First-principles data

According to B3LYP, tetragonal titanium dioxide (TiO2) (P4_2/nmc) has a calculated band gap of 4.30 eV. Experiment gives TiO2 (anatase, I41/amd) a band gap of 3.2 eV.